Simulation summary

At the r2SCAN level, Ta<sub>2</sub>CuCS<sub>2</sub> (space group P3m1, No. 156) shows an atomic volume of 15 A^3/atom.
According to PBEsol, AlSiCN (space group P3m1) (-3% biaxial strain in the (11-20) plane) has an atomic volume of 10 A^3/atom.
According to MACE-MPA-0 (machine-learned potential), Ca<sub>2</sub>LaFeO<sub>6</sub> (space group Fm-3m, No. 225) (remark: not the ground state) has an atomic volume of 14 A^3/atom.
At the LDA level, SrClBr (space group R-3m, No. 166) shows an atomic volume of 29 A^3/atom.
At the PBEsol level, BiScF<sub>6</sub> (space group R-3, No. 148) shows an atomic volume of 19 A^3/atom.
At the PBEsol level, Ti<sub>2</sub>SiC (space group P4/mmm, No. 123) ([100] axis strained uniaxially by -1%) shows an atomic volume of 13 A^3/atom.
According to HSE06, MnFeInGa (space group Pmmm, No. 47) has an atomic volume of 17 A^3/atom.
At the PET-MAD-S 1.6 (machine-learned potential) level, LiZrCu<sub>4</sub> (space group F-43m, No. 216) shows an atomic volume of 14 A^3/atom.
According to r²SCAN+D4, GaNH<sub>2</sub> (space group R3m, No. 160) has an atomic volume of 10 A^3/atom.
According to PBEsol, Ca<sub>2</sub>PH (space group P-3m1, No. 164) has an atomic volume of 23 A^3/atom.
According to rVV10, Hf3Se4Te2 (space group C2/m) (-1.5% biaxial strain in the (100) plane) has an atomic volume of 28 A^3/atom.
At the r2SCAN level, HgMoO<sub>4</sub> (space group C2/c, No. 15) (ε<sub>biax</sub> = +1.2% in the (100) plane) shows an atomic volume of 14 A^3/atom. In the lab, unstrained HgMoO4 (C2/c) shows a volume of 13.58 Å³/atom (diffraction).
According to r²SCAN+D3(BJ)-ATM, YHf2N3 (space group P-3m1) has an atomic volume of 12 A^3/atom.
At the LDA level, WPt<sub>5</sub> (space group P-62m, No. 189) (at 4.5 GPa) shows an atomic volume of 15 A^3/atom.
At the HSE06 level, Ba<sub>2</sub>LaNbO<sub>6</sub> (space group I4/m, No. 87) ([100] axis strained uniaxially by -1.6%) shows an atomic volume of 16 A^3/atom. In experiments on unstrained Ba2LaNbO6 (C2/m), the volume is 16.10 Å³/atom (diffraction).
At the r2SCAN level, CdHgZn<sub>4</sub>Se<sub>6</sub> (space group P3m1, No. 156) shows an atomic volume of 25 A^3/atom.
According to SevenNet-0 (machine-learned potential), LuMn<sub>2</sub>Ge<sub>2</sub> (space group Fmmm, No. 69) has an atomic volume of 16 A^3/atom.
At the AM05 level, NaHS (space group P2<sub>1</sub>/m, No. 11) shows an atomic volume of 17 A^3/atom.
According to HSE06, YSc<sub>3</sub>Al<sub>2</sub>N<sub>6</sub> (space group P2/m, No. 10) has an atomic volume of 11 A^3/atom.
At the PBEsol level, Cd<sub>5</sub>OSe<sub>4</sub> (space group I-4m2, No. 119) shows an atomic volume of 25 A^3/atom.
At the LDA level, GeSe (space group I4/mmm) (at 2 GPa) shows an atomic volume of 22 A^3/atom. As measured, GeSe (Pnma) at ambient pressure has a volume of 22.91 Å³/atom (diffraction).
At the TM level, Zr6AlGa2N3 (space group C2/m) shows an atomic volume of 16 A^3/atom.
According to OFR2, Mg<sub>6</sub>AlSn (space group P4/mmm, No. 123) has an atomic volume of 21 A^3/atom.
According to PBEsol, CdAlPSe (space group R3m, No. 160) has an atomic volume of 24 A^3/atom.
At the PBEsol level, Cd<sub>6</sub>Zn<sub>2</sub>SSe<sub>7</sub> (space group P3m1, No. 156) shows an atomic volume of 26 A^3/atom.
According to BLYP, Ti<sub>2</sub>PtNiGe<sub>2</sub> (space group P-4m2, No. 115) has an atomic volume of 17 A^3/atom.
At the LDA level, double perovskite Ba<sub>2</sub>ScTaO<sub>6</sub> (space group Fm-3m, No. 225) shows an atomic volume of 13 A^3/atom.
According to PBEsol, B2 CsI (at 1 GPa) has an atomic volume of 43 A^3/atom. Experimentally, CsI (Pm-3m) at ambient pressure has a volume of 47.62 Å³/atom (diffraction).
According to WC, K2LiYI6 (space group Fm-3m) has an atomic volume of 40 A^3/atom.
According to PET-OMAD-S (machine-learned potential), CaTe (space group Pm-3m) has an atomic volume of 29 A^3/atom. In experiments on CaTe (Fm-3m), the volume is 31.93 Å³/atom (diffraction).
According to PET-OMat-S (machine-learned potential), tetragonal SiS<sub>2</sub> (space group I-42d, No. 122) has an atomic volume of 23 A^3/atom. When it is measured, the volume is 21.34 Å³/atom (diffraction).
At the PBEsol level, ZrSiO<sub>4</sub> (space group I4<sub>1</sub>/amd, No. 141) (ε<sub>biax</sub> = +2% in the (110) plane) shows an atomic volume of 11 A^3/atom. Experiment gives unstrained ZrSiO4 (I41/amd) a volume of 10.95 Å³/atom (diffraction).